First-principles data

- AgCuSn2 [#164]: r2SCAN elastic Debye temperature 231.1 K
- MgO2Zn [#156], (0001)-plane biaxial strain: +2%, cell clamped out of plane: HSE06@PBE calculated band gap 3.46 eV; vs expt.: MgO2Zn (alloy, P63mc): band gap = 4.5 eV (film)
- RhRu [#156]: LDA density of states within about 0.2 eV of the Fermi level 1.008 states/eV per atom, mean Fermi velocity 4.883 10⁵ m/s
- GaIn2P3 [#164]: PET-OMAD-S (machine-learned potential) volume 19.0 Å³/atom
- cristobalite-type BAsO4 [I-4]: PBEsol density 3.570 g/cm³, mean distance to the nearest neighbour 1.513 Å, lattice constant a 4.523 Å, lattice constant c 6.809 Å, mean distance from the As site to its 4 nearest neighbours 1.711 Å; vs expt.: density = 3.64 g/cm³, a = 4.458, c = 6.796 Å
- CGe3 [#115]: r2SCAN density 5.631 g/cm³, mean distance to the nearest neighbour 2.168 Å, lattice constant a 3.605 Å, lattice constant c 5.217 Å, mean distance from the C site to its 4 nearest neighbours 2.103 Å
- In4NP3 [#215]: PBE energy of mixing from InP and InN in the F-43m structure 96.09 meV/atom
- 2H-tin(IV) sulfide [#164], ε_biax = +0.5% in the (0001) plane: r²SCAN+D3(BJ) volume 23.0 Å³/atom